Computed values

BaLa₂SnOSe (P4/nmm, no. 129) | r2SCAN+rVV10 | average volume per atom 29.7 Å^3/atom
Cu₁₂Zn₆Ge₅TeSe₂₄ (C2, no. 5) | HSE06 | average volume per atom 22.6 Å^3/atom
Ni2Mn2Th5N9 (Immm) | r2SCAN+rVV10 | average volume per atom 13.3 Å^3/atom
Mg₃Ga₂P₄ (R3̄m, no. 166) | r2SCAN | average volume per atom 20.5 Å^3/atom
Rb₄Nb₉O₁₆ (Fmm2, no. 42) | r2SCAN | average volume per atom 14.1 Å^3/atom
PtGeSe (Pca2₁, no. 29) | r2SCAN+rVV10 | average volume per atom 18.4 Å^3/atom [measured: volume 18.24 Å³/atom (diffraction)]
LiMgFeCr₂NbO₈ (C2/m, no. 12) | r2SCAN | average volume per atom 10.8 Å^3/atom
Mg₇Pt₂₃Au₄ (Cmmm, no. 65) | r2SCAN | average volume per atom 15.5 Å^3/atom
NaLi₂Ga₂O₃(BO₃) (Cmc2₁, no. 36) | r2SCAN+rVV10 | average volume per atom 10.6 Å^3/atom
Ba₂MgF₆ (I4/mmm, no. 139) | r2SCAN | average volume per atom 14.8 Å^3/atom
K2AgSbO4 (P4/mmm) | r2SCAN | average volume per atom 15.9 Å^3/atom
CaHfTeO₆ (P312, no. 149) | r2SCAN+rVV10 | average volume per atom 13.4 Å^3/atom
germanium selenide (GeSe) (P2₁3, no. 198) | r2SCAN+rVV10 | average volume per atom 23.6 Å^3/atom [measured: GeSe (Pnma): volume 22.57 Å³/atom (diffraction)]
BaMg16Zn15Te32 (F222) | HSEsol | average volume per atom 31.1 Å^3/atom
CsBa₆Zr₇O₂₁ (R3̄, no. 148) | PBEsol | average volume per atom 14.7 Å^3/atom
Ca₂NiTeO₆ (P2₁/c, no. 14) | r2SCAN | average volume per atom 11.6 Å^3/atom
B2 ScRh (Pm3̄m, no. 221) | r2SCAN | average volume per atom 16.5 Å^3/atom [measured: volume 16.45 Å³/atom (diffraction)]
Tl₂ZnGeTe₄ (I4̄2m, no. 121) | r2SCAN+rVV10 | average volume per atom 30.4 Å^3/atom
Th4Te5 (I4/m) | r2SCAN | average volume per atom 33.6 Å^3/atom
Be3Al4N6 (P63/mmc) | HSE06 | average volume per atom 9.0 Å^3/atom
MgNiMnO₄ (Imma, no. 74) | r2SCAN+U | average volume per atom 10.2 Å^3/atom
Ba₃SiTeSe₄ (I4/mcm, no. 140) | r2SCAN | average volume per atom 32.3 Å^3/atom
Na₄Nb₂S₁₁ (C2, no. 5) | r2SCAN | average volume per atom 27.1 Å^3/atom
Hf13C8N3S3 (P3m1) | r2SCAN | average volume per atom 13.6 Å^3/atom